Computed values

crystal & space group & system & method & remark & result & measured \\
\hline
Ge1 Na1 Sb1 Te3 & P3m1 & - & r2SCAN+rVV10 & - & ρ$_{calc}$ 5.60 g/cc; energy relative to the most stable decomposition products 23 meV atom⁻¹; E$_{coh}$ per atom 2.93 eV per atom & Ge0.5Na0.5Sb0.5Te1.5 (alloy, cubic, Fm-3m): density = 5.64 g/cm³ (X-ray density, metastable, quenched) \\
Ga7 Pd3 & Im$\bar{3}$m & - & r2SCAN & - & shear modulus of elasticity 48 GPa; E-modulus 125 GPa & - \\
SrCa2Cu2 & Cmc21 & - & r2SCAN & - & cell volume per atom 30 A^3/atom & - \\
ScCoSi & Pnma & (101) surface & r2SCAN & - & workfunction 3.4 eV & - \\
Ti1 V8 W3 & P3m1 & - & r2SCAN & - & compression modulus 225 GPa & - \\
N4 Sr4 Ti1 & P$\bar{1}$ & - & r2SCAN & - & net magnetization 0.0 μ_B/atom & - \\
O1 Sb2 Se2 & P4/nmm & - & r2SCAN+D4 & - & ρ$_{calc}$ 6.27 g/cc; energy relative to the most stable decomposition products 101 meV atom⁻¹ & - \\
K1 Li1 S1 & P4/nmm & - & r2SCAN & - & net magnetization 0.0 μ_B/atom & - \\
BaCN2 & I4/mcm & - & HSE06 & - & formation enthalpy -0.8 eV per atom & BaCN2 (phase not stated): formation enthalpy = -63.6 kcal/mol, or -0.689 eV/atom (298 K) \\
ScIrSb & Pnma & - & r2SCAN & - & ρ$_{calc}$ 10.24 g/cc; energy relative to the most stable decomposition products 90 meV atom⁻¹; E$_{coh}$ per atom 5.43 eV per atom; density of states at the Fermi level 0.42 per eV per atom & - \\
(010) B1 Co2 Gd1 Ni2 surface & Cmmm & - & r2SCAN & - & E$_{surf}$ 2.1 J/m² & - \\
Ga4 O7 Pb1 & C2/c & element: O, face: (1 1 0) & r2SCAN & - & energy to create one oxygen vacancy on a crystal facet 3.11 eV & - \\
Al3 Dy1 & Pm$\bar{3}$m & temperature: 300 & Boltzmann equation in r2SCAN & - & ⟨Γ/ω⟩ (phonon BTE, r2SCAN, 300 K) 0.86 %; fraction of the phonon thermal conductivity carried by interband tunneling at 300 K (r2SCAN BTE) 0.47 % & - \\
Al1 Cr4 & I4/m & - & r2SCAN & - & ρ$_{calc}$ 5.91 g/cc; energy relative to the most stable decomposition products -21 meV atom⁻¹; E$_{coh}$ per atom 3.62 eV per atom & - \\
(100) Ga1 Ta1 surface & P4/mmm & - & r2SCAN & - & workfunction 3.9 eV & - \\
Mn3 Nd4 Ni1 O12 & P$\bar{1}$ & - & r2SCAN+U & 4f moments left out & net magnetization 0.7 μ_B/atom & - \\
Cd2 Cu1 In1 S4 & I$\bar{4}$ & - & HSE06 & - & cell volume per atom 23 A^3/atom & - \\
UIrGa5 & P4/mmm & - & r2SCAN & - & maximum local moment m$_{max}$ 2.21 Bohr magnetons; magnetisation μ$_{0M}$ 0.00 T; modulus of the electron spin polarization P(E$_F$) 0.00 %; energy by which FM order is favored over the best competing order -117 meV per magnetic atom & - \\
F4 Mn1 Na1 & P2$_1$/c & - & HSE06 & - & calculated band-gap energy 3.9 eV & - \\
C1 Hf4 N3 & R$\bar{3}$m & - & r2SCAN & - & cell volume per atom 12 A^3/atom & - \\
Al14 Mg3 O24 & Cm & - & r2SCAN & - & ε$_{elec}$ from r2SCAN 2.93 & - \\
Au1 Rb1 Sn3 & I4mm & - & r2SCAN & - & ρ$_{calc}$ 7.31 g/cc; energy relative to the most stable decomposition products -3 meV atom⁻¹; E$_{coh}$ per atom 3.05 eV per atom; density of states at the Fermi level 0.41 per eV per atom & - \\
Au1 I4 Li1 & P2$_1$/c & - & r2SCAN+D4 & - & cell volume per atom 34 A^3/atom & volume = 33.09 Å³/atom (diffraction) \\
(111) Bi2 Pd3 Sr1 surface & C2/m & - & r2SCAN & - & workfunction 3.5 eV & - \\